{"formula": "InSbS3", "sg": "Cmc21", "xc": "PET-OMat-S+D3(BJ) (machine-learned potential)", "atomic volume [A^3/atom]": 23.4}
{"formula": "Li2InAlS4", "sg": "I-4", "xc": "DFT-r2SCAN", "atomic volume [A^3/atom]": 21.3}
{"formula": "Nb2MoPt", "sg": "Fm-3m", "xc": "PET-OMAD-S (machine-learned potential)", "atomic volume [A^3/atom]": 16.3}
{"formula": "Y6ZnAg", "sg": "I4/mmm", "xc": "DFT-r2SCAN", "atomic volume [A^3/atom]": 28.6}
{"formula": "Y3Ru2Zn", "sg": "P4/mmm", "xc": "PET-OMat-S (machine-learned potential)", "atomic volume [A^3/atom]": 20.9}
{"formula": "BaSrPb4Te6", "sg": "C2/m", "case": "-1.2% uniaxial strain along [010]", "xc": "PET-OMAD-S (machine-learned potential)", "atomic volume [A^3/atom]": 35.3}
{"formula": "LiN3", "sg": "I4/mcm", "xc": "DFT-PBEsol", "atomic volume [A^3/atom]": 10.3}
{"formula": "Cs4HFBr2", "sg": "P2/m", "xc": "DFT (LDA)", "atomic volume [A^3/atom]": 34.2}
{"formula": "MnZnP2O7", "sg": "C2", "xc": "SevenNet-l3i5 (machine-learned potential)", "atomic volume [A^3/atom]": 11.5}
{"formula": "MoSi", "sg": "P4/nmm", "xc": "rSCAN", "atomic volume [A^3/atom]": 14.0}
{"formula": "BaCd2AgSi", "sg": "I4mm", "xc": "WC", "atomic volume [A^3/atom]": 23.9}
{"formula": "KLiSe", "sg": "P4/nmm", "xc": "DFT (LDA)", "atomic volume [A^3/atom]": 22.5, "experiment": "volume 24.62 Å³/atom (diffraction)"}
{"formula": "SnC", "sg": "Cm", "xc": "HISS", "atomic volume [A^3/atom]": 15.7}
{"formula": "LuSc3S4F4", "sg": "I4mm", "xc": "DFT-HSE06", "atomic volume [A^3/atom]": 14.1}
{"formula": "CdHgS2", "sg": "I-42d", "xc": "Stillinger-Weber (force field)", "atomic volume [A^3/atom]": 25.0}
{"formula": "ScPtPd2", "sg": "P4/mmm", "case": "at 5 GPa", "xc": "AM05", "atomic volume [A^3/atom]": 14.9}
{"formula": "HfNiBi", "sg": "F-43m", "case": "-3% biaxial strain in the (110) plane", "xc": "mBEEF", "atomic volume [A^3/atom]": 18.9}
{"formula": "Ru2Ir", "sg": "P-6m2", "xc": "PET-OMat-S (machine-learned potential)", "atomic volume [A^3/atom]": 14.0}
{"formula": "MgZn5S2Se2Te2", "sg": "P1", "xc": "DFT-PBEsol", "atomic volume [A^3/atom]": 23.6}
{"formula": "LaTiAs", "sg": "P4/nmm", "xc": "DFT-r2SCAN", "atomic volume [A^3/atom]": 22.7}
{"formula": "In2Ga2NSb3", "sg": "P3m1", "xc": "HSEsol", "atomic volume [A^3/atom]": 25.9}
{"formula": "Ge3N4", "sg": "I-43d", "xc": "DFT-r2SCAN", "atomic volume [A^3/atom]": 11.3}
{"formula": "BaLuO6Br", "sg": "P312", "case": "at 6 GPa", "xc": "SevenNet-l3i5 (machine-learned potential)", "atomic volume [A^3/atom]": 15.3}
{"formula": "PdAuZn10", "sg": "C2/m", "xc": "DFT-PBEsol", "atomic volume [A^3/atom]": 14.0}